When a (013)-oriented surface of Ni4Sn (space group Imma) is calculated with DFT (r2SCAN), the WF is 4.46 eV.

When β-MoB2 is calculated with r2SCAN+rVV10, the degree of current spin polarization (negative when minority-spin dominated) is 0.00 %, the RMS Fermi velocity v_F,rms is 6.80 10⁵ m/s, the minimum plasma energy ħω_p over all directions is 5.57 eV, the resistivity–mean free path product is 8.9 10⁻¹⁶ Ω m², the ρ × λ (best axis) is 6.9 10⁻¹⁶ Ω m² and the resistivity times electron mean free path along the axis where the product is largest is 10.4 10⁻¹⁶ Ω m².

We ran DFT (r2SCAN) on Sc6S5 (space group C2/m) and found that its r2SCAN resistivity of a square wire of width 8 nm at 300 K, including any spin-orbit correction is 94.4 μΩ cm, its Drude relaxation time at 300 K (r2SCAN, with any spin-orbit correction) is 12.9 fs, its electron-phonon resistivity at 77 K in the Ziman approximation is 7.58 μΩ cm, its plasma frequency (r2SCAN, with any SOC correction) is 2.44 eV, its phonon-limited TCR at 300 K (r2SCAN, including any SOC correction) is 0.384 % per K and its resistivity along the most resistive direction divided by that along the least resistive (r²SCAN, any spin-orbit correction included) is 1.08.

When Zn2GeSiP4 (space group I-4) is calculated with hybrid DFT (HSE06), the calculated lowest direct bandgap is 2.07 eV and the calculated band gap including spin-orbit coupling is 1.87 eV.

We ran HSE06, with r2SCAN's spin-orbit correction on CaGeTe2 (space group R-3m) (wavelength: 940, thickness: 800, diameter: 10, bias: 2.8, gap: HSE06, bands: hse06) and found that its calculated bandgap of the photodiode absorber is 1.86 eV.

When rhodonite (MnSiO3) is calculated with HSE06, on the structure from r2SCAN+U, the electronic contribution to the dielectric constant is 2.99.

In experiments on Sr3SiO (Pnma), the band gap is 0.84 eV (powder, diffuse reflectance). We ran hybrid DFT (HSE06) on Sr3SiO (space group Pnma) and found that its calculated VBM–CBM gap is 0.76 eV.

We ran DFT (r2SCAN) on ScGe (space group Cmcm) and found that its E_f is -0.90 eV atom⁻¹.